Calculated properties

PET-MAD-S 1.6 (machine-learned potential) run on At5Cs2Li3 (No. 12), ε_biax = +3.6% in the (100) plane finished: mean atomic volume = 45.7 Å3/atom
r2SCAN run on BaHfP2 (R-3m) finished: mass per unit volume = 6.381 g/cc, mean NN distance = 2.809 angstrom, unit cell dimension a = 3.965 angstrom, unit-cell edge length c = 21.66 angstrom, average distance from the Hf site to its 6 nearest neighbors = 2.686 angstrom
optB86b-vdW+SOC run on CdTi2 (No. 194) finished: magnetization M = 0.58 μB per atom
mBEEF run on BiCoSe (No. 31), at the lattice parameters of CoBiTe finished: density of electronic states g(E) within roughly 0.2 eV on either side of the Fermi level = 0.281 states/eV per atom
mBEEF run on Al2NiPt (No. 119) finished: calculated VBM–CBM gap = 0.00 eV
r2SCAN run on Al3CoCuNi (No. 156) finished: mean atomic volume = 11.9 Å3/atom
PBEsol+SOC run on AuPt3 (No. 139) finished: calculated VBM–CBM gap = 0.00 eV
r2SCAN run on AlGaPSb (No. 25), ε_biax = +2% in the (010) plane finished: wavenumber of the lowest-lying optical phonon at the Brillouin zone centre (negative if imaginary) = 83.49 cm-1, average lattice thermal conductivity at 300 K = 26.61 W/m·K, mean κ_lat of the monoisotopic crystal at T = 300 K = 27.38 W/m·K
GFN1-xTB (tight binding) run on Al3P2As (Imm2), +1.6% biaxial strain in the (001) plane finished: energy relative to the unstrained structure = 3.130 meV per atom, mean in-plane stress σ_∥ (positive = tensile) = 1.431 GPa
PBEsol run on C2SiW (No. 160) finished: wavenumber of the lowest-lying optical phonon at the Brillouin zone centre (negative if imaginary) = 133.3 cm-1
PBEsol run on Ca6S4SeTe (No. 5) finished: hole effective mass (harmonic mean over directions) = 0.452 m_0, G_H = 36.52 GPa, Hill Young's modulus E_H = 89.62 GPa, maximum zone-centre vibrational frequency of the computational cell = 271.7 cm-1, enthalpy of mixing ΔH_mix from the C2/m end members Ca6SeTe5 and Ca6SeS5 = 30.56 meV per atom, ν (Hill average) = 0.227
PBEsol run on CuInSn (No. 166) finished: resistivity ρ at 300 K = 8.1 micro-ohm cm
r2SCAN run on zinc telluride (ZnTe), ε = +2.4% along [110], all other strain components zero finished: energy relative to the unstrained structure = 4.138 meV per atom, applied uniaxial stress (σ > 0 for tension) = 1.983 GPa
AM05 run on KNb2O6Rb (No. 160) finished: effective mass of electrons = 0.92 m_0
PET-OMat-S (machine-learned potential) run on SnSiGe2 (P3m1), +4.5% uniaxial strain along [1-100] finished: mean atomic volume = 26.5 Å3/atom
HSE06 run on magnesium aluminate spinel finished: calculated minimum direct band gap = 7.223 eV
PBEsol run on Mg2V2O7 (C2/m) (remark: without LO-TO splitting) finished: ω_max(Γ) = 911 cm-1
RS-DDH run on open-framework silicon (Si24), shear strain of +2.25% between the [010] and [001] directions finished: calculated VBM–CBM gap = 0.91 eV; vs experiment: unstrained Si (Cmcm): band gap = 1.29 eV (powder, optical absorption edge)
r2SCAN run on CaCoO8S2 (No. 12) finished: mean atomic volume = 12.3 Å3/atom
HSE06 run on PdSc5 (No. 12) finished: mean atomic volume = 22.8 Å3/atom
r²SCAN+D4 run on Cd2InGa3O8 (R-3m) finished: mean atomic volume = 11.9 Å3/atom
r²SCAN+D4 run on F2Li2O6SeTe (No. 8) finished: heat of formation = -1.41 eV/atom
r2SCAN run on AlCoNiTi (No. 216) finished: magnetization M = 0.50 μB per atom
MVS run on I4ORbTa (No. 5) (remark: doubtful) finished: hole effective mass (harmonic mean over directions) = 0.925 m_0
rev-vdW-DF2 run on As2MgO6 (No. 162) finished: heat of formation = -1.77 eV/atom
PBEsol+DMFT run on C3VZr2 (No. 123) finished: largest paramagnetic-state d-shell local moment at long times = 0.197 μB, largest instantaneous d-shell magnetic moment = 1.766 μB, QP mass enhancement = 1.169
PET-MAD-S 1.6 (machine-learned potential) run on CGa2Hf4N (No. 164) finished: mean atomic volume = 15.8 Å3/atom
HSE06 run on GaInN4Sc2 (No. 38) finished: calculated minimum direct band gap = 3.119 eV
LDA run on Ga2N5ScY2 (No. 160), at the lattice parameters of ScIn2Ga2N5 finished: calculated VBM–CBM gap = 1.67 eV
PET-OMat-S (machine-learned potential) run on PdSi2Zr (No. 166) finished: G_H = 53.60 GPa, Hill Young's modulus E_H = 142.3 GPa, C11 = 243.2 GPa, C12 = 125.0 GPa, C13 = 95.98 GPa, C33 = 157.4 GPa
HSE06 run on CdZnS2 (P-4m2) finished: calculated VBM–CBM gap = 2.56 eV
HSE06 run on In2LaN5Sc2 (No. 12), at the lattice parameters of YSc2In2N5 finished: calculated minimum direct band gap = 2.401 eV